At the mBJ level, GeSi₅N₈ (space group I4̄) shows a calculated band-gap energy of 4.8 eV.
In experiments on FeCl2 (R-3m), the saturation moment per atom is 1.467 μB (single crystal, in a saturating field, 4.2 K, saturation magnetisation above the metamagnetic transition). According to vdW-DF, 1T-FeCl₂ has a net spin moment of 1.3 μB/atom.